We ran HISS on the (11-20) surface of Mg2Cd3Se3Te2 (R3m) (8.8 Å film) and found that its calculated band gap is 2.7 eV. When the (110) face of CaLaS2 (P4/mmm) (11.5 Å thin film) is calculated with r2SCAN+SOC, the calculated band gap is 0.0 eV. When a (101) film of Hf3Zn2In (about 12 Å thick ({301} on the underlying tetragonal axes), with Cu for the outermost Zn) is calculated with HSEsol, the calculated band gap is 0.0 eV. We ran PBEsol on the (010) face of MgY2HfO6 (P2_1/c) (8.5 Å thin film) and found that its calculated band gap is 3.2 eV. We ran PBEsol on the (010) surface of Zr2Ti3Si4 (P21/c) (13.5 Å film) and found that its calculated band gap is 0.0 eV. When Mo5Al (C2/m) is calculated with OFR2, the calculated band gap is 0.0 eV. We ran LDA on Sr2AuN (P2_1/m) and found that its calculated band gap is 0.0 eV. We ran r2SCAN+rVV10 on the (100) face of HfCoSi (P4/nmm) (5.5 Å thin film) and found that its calculated band gap is 0.0 eV. We ran HSE06 on orthorhombic perovskite ScVO3 and found that its calculated band gap is 2.4 eV. We ran HSE06 on the (110) face of RhCo4Ga5 (P4/mmm) (4.1 Å thin film) and found that its calculated band gap is 0.0 eV. We ran HSE06 on the (101) face of rutile vanadium dioxide (4.8 Å thin film) (remark: doubtful: the cells may be in different spin or electronic states, so their differences needn't come from the stated change) and found that its calculated band gap is 1.5 eV. In the lab, bulk VO2 (monoclinic M1, P21/c) shows a band gap of 0.6 eV. We ran r2SCAN on a (001)-oriented film of MoIr2 (~11 Å thick ({0001} of the parent hexagonal lattice)) and found that its calculated band gap is 0.0 eV.